DFT results

[r²SCAN] gamma-WO3, evaluated at temperature T = 300 K: third-order force as a percentage of the second-order force for classical thermal displacements = 13, four-phonon share of heat-carrying phonon scattering in per cent = 9, percentage contribution of tunneling to thermal conductivity = 11
[HSE06 + SOC] CdCu2SiTe2S2 (space group C2), electrons as charge carriers: thermopower S with 1e+18 carriers/cm³ at 600 K = -370 μV/K, thermopower S with 1e+19 carriers/cm³ at 600 K = -190 μV/K, thermopower S with 1e+20 carriers/cm³ at 600 K = -107 μV/K
[r2SCAN+U] NiLiO2 (space group C2/m) (remark: without LO-TO splitting): ω_max(Γ) = 612 cm-1; vs measured: NiLiO2 (R-3m): highest zone-centre phonon = 545 cm⁻¹ (powder, Raman scattering)
[r2SCAN + SOC] HgMgS2 (space group R3m), electrons as charge carriers: thermopower S with 1e+18 carriers/cm³ at 600 K = -346 μV/K, thermopower S with 1e+19 carriers/cm³ at 600 K = -165 μV/K, thermopower S with 1e+20 carriers/cm³ at 600 K = -53 μV/K
[r2SCAN+U] VCrO4-III, evaluated at temperature T = 600 K: a-axis κ_ph within one 100 nm crystallite = 8.7 W/(m·K), lattice thermal conductivity along the b axis within a single 100 nm grain = 7.9 W/(m·K), single-grain lattice thermal conductivity κ_l (c axis, 100 nm grain) = 9.3 W/(m·K)
[r²SCAN] ZrPO4 (space group Cm): 1D u_rms(Zr) at 0 K = 0.034 Å, 1D u_rms(P) at 0 K = 0.040 Å, 1D u_rms(O) at 0 K = 0.060 Å
[r2SCAN+U] Pb4Fe3O8Cl (space group P4/mmm): volume = 14.8 Å³/atom; vs measured: Pb4Fe3O8Cl (P4mm): volume = 14.70 Å³/atom (diffraction)
[r²SCAN] SnW2O8 (space group P2/c), at 600 K: third-order force as a percentage of the second-order force for classical thermal displacements = 18, four-phonon share of heat-carrying phonon scattering in per cent = 8, percentage contribution of tunneling to thermal conductivity = 11